Formation energy: calculated and measured

B2 YZn (Pm-3m): calculated: DFT-PBEsol -0.358 eV/atom; DFT-PBE -0.365 eV/atom; DFT (LDA) -0.363 eV/atom | expt.: -89.79 kJ/mol, or -0.4653 eV/atom (formation enthalpy, powder, 298 K, zinc vapour pressure by dew point); -89.7 kJ/mol, or -0.465 eV per atom (formation enthalpy, give or take 0.023, extrapolated from higher temperatures, at 298 K, from the vapour pressure of zinc)
Rb2TeCl6 (Fm-3m): calculated: DFT (LDA) -1.489 eV/atom; MACE-MPA-0 (machine-learned potential) -1.417 eV/atom | expt.: -1237 kJ/mol, or -1.425 eV/atom (formation enthalpy, single crystal, 298 K); -1231 kJ/mol, or -1.418 eV/atom (formation enthalpy, powder, 298 K, solution calorimetry in hydrochloric acid)
Na4UO5 (I4/m): calculated: DFT-PBEsol -2.338 eV/atom; DFT-PBE -2.325 eV/atom; DFT (r2SCAN) -2.529 eV/atom | expt.: -2457 kJ/mol, or -2.5465 eV/atom (formation enthalpy, 298.15 K); -2457 kJ/mol, or -2.547 eV/atom (formation enthalpy, 298.15 K, assessed value quoted from a thermodynamic review); -2457 kJ/mol, or -2.5465 eV/atom (formation enthalpy, 298.15 K, solution calorimetry)
UTeO5 (Pbcm): calculated: r2SCAN+rVV10 -2.39 eV/atom | expt.: -1605 kJ/mol, or -2.377 eV/atom (formation enthalpy, 298.15 K, National Bureau of Standards evaluation of thermochemical measurements)
Th7Rh3 (P63mc): calculated: DFT-PBEsol -0.541 eV/atom; DFT (LDA) -0.542 eV/atom; DFT-PBE -0.576 eV/atom | expt.: -757.3 kJ/mol, or -0.7849 eV/atom (formation enthalpy, hexagonal, 298 K)
Pb2Bi2Te5 (P-3m1): calculated: DFT (r2SCAN) -0.311 eV/atom; r2SCAN+rVV10 -0.301 eV/atom; DFT (LDA) -0.226 eV/atom | expt.: -225 kJ/mol, or -0.259 eV/atom (formation enthalpy)
K3PO4 (Pnma): calculated: DFT (r2SCAN) -2.393 eV/atom | expt.: -1950.2 kJ/mol, or -2.5266 eV/atom (formation enthalpy, 298.15 K); -1988.2 kJ/mol, or -2.5758 eV/atom (formation enthalpy, 298.15 K)
ZrCl (R-3m): calculated: DFT (r2SCAN) -1.534 eV/atom; vdW-DF-cx -1.446 eV/atom; DFT-PBE -1.331 eV/atom | expt.: -63 kcal/mol, or -1.37 eV/atom (formation enthalpy, single crystal, 298.15 K)